Simulation summary

In the lab, unstrained BaZrO3 (perovskite, Pm-3m) shows a band gap of 5.0 eV (powder, optical spectroscopy). When BaZrO3 [I4/mcm] (+4.5% [110]/[001] shear strain) is calculated with optB86b-vdW, the calculated energy gap is 3.09 eV.
We ran PBEsol+DMFT on Fe3Co3Pt2 [Fmmm] (-2.25% biaxial strain in (010), no Poisson relaxation) and found that its highest long-lived on-site d-electron moment in the paramagnetic (PM) phase is 2.026 μB and its largest unscreened (instantaneous) d-shell local moment is 2.500 μB.
When Pt3Ag5 [R-3m] is calculated with GGA-PBEsol (remark: without LO-TO splitting), the maximum zone-center phonon frequency (no LO-TO splitting) is 206 cm^-1.
When CBrN [I4mm] is calculated with rVV10, the single-crystal elastic constant C11 is 6.06 GPa, the single-crystal elastic constant C12 is 8.13 GPa, the single-crystal elastic constant C13 is 1.33 GPa, the single-crystal elastic constant C33 is 87.32 GPa and the single-crystal elastic constant C44 is -1.66 GPa.
We ran HSE06+D3 on LiCdI3 [C2/m] ([100] axis strained uniaxially by +0.8%) and found that its calculated energy gap is 3.64 eV.
We ran r²SCAN on Ti3Te4 [R-3] (+2% (0001) biaxial strain) and found that its total energy per atom referenced to zero strain is 2.793 meV per atom and its average in-plane stress (tensile positive) is 0.770 GPa.
We ran PBEsol+DMFT on Fe3CoPt2 [P2/m] (-3.6% (010) biaxial strain) and found that its highest long-lived on-site d-electron moment in the paramagnetic (PM) phase is 2.336 μB and its largest unscreened (instantaneous) d-shell local moment is 2.646 μB.
We ran GGA-PBEsol on Y3Sc3Al2N8 [R3m] and found that its ΔEf is -1.66 eV atom⁻¹.
When YSO [Cm] is calculated with HSE, the calculated energy gap is 3.64 eV.
When Ca4Ni4Al [C2/m] (+0.75% (010) biaxial strain) is calculated with SevenNet-0 (machine-learned potential), the total energy per atom referenced to zero strain is 0.443 meV per atom and the average in-plane stress (tensile positive) is 0.458 GPa.
We ran PET-OMat-S (machine-learned potential) on Cs3SbBr6 [Fm-3m] and found that its ΔEf is -1.47 eV atom⁻¹.
When CrOs3 [Pmmn] is calculated with HSE, the ΔEf is 0.32 eV atom⁻¹.
We ran rVV10 on CH3Cl [P2_1/c] (at 4 GPa) and found that its softest optical mode frequency at q = 0 (negative if unstable) is 66.45 cm^-1.
We ran MACE-MPA-0 (machine-learned potential) on RhPdNi2Ge2 [P4mm] and found that its single-crystal elastic constant C44 is 46.17 GPa and its Hill-averaged Poisson ratio is 0.373.
When Ba2Ag2ZnO2Te2 [I4/mmm] is calculated with r²SCAN, the volume per atom is 22.3 A^3/atom.
When Ni3RhPt4 [I4/mmm] is calculated with GGA-PBEsol, the mean density of states in a window of roughly ±0.2 eV centred on EF is 1.524 states/eV per atom, the DOS spin polarization near EF is -44.57 % and the maximum local spin moment is 0.762 μB.
We ran GFN1-xTB (tight binding) on SnGe7 [P-4m2] and found that its VRH shear modulus G is 30.06 GPa, its E_VRH is 78.70 GPa, its single-crystal elastic constant C11 is 110.4 GPa, its single-crystal elastic constant C12 is 41.61 GPa, its single-crystal elastic constant C13 is 53.64 GPa and its single-crystal elastic constant C33 is 99.89 GPa.
We ran HSE on Ir7Ni2 [P-31m] and found that its volume per atom is 13.3 A^3/atom.
When Cr4Al2SiC [P-6m2] is calculated with DFT-LDA, the mean density of states in a window of roughly ±0.4 eV centred on EF is 0.993 states/eV per atom and the maximum local spin moment is 0.002 μB.
We ran GGA-PBEsol on Ga5AlN3P3 [Cm] and found that its ΔEf is -0.41 eV atom⁻¹.
When Ni3AgSn2Sb [Cm] is calculated with r²SCAN, the ΔEf is -0.07 eV atom⁻¹.
When PtN2 [Pa-3] (+0.8% biaxial strain in the (001) plane) is calculated with GGA-PBEsol (remark: doubtful), the harmonic mean of the directional hole effective masses is 0.255 m_e.
When Cd2Be4Se3Te3 [P3m1] is calculated with HSE, the ΔEf is -0.57 eV atom⁻¹.
We ran rev-vdW-DF2 on Sr2Li2STeF2 [P4mm] and found that its median optical transition energy is 5.950 eV and its harmonic mean of the directional hole effective masses is 0.715 m_e.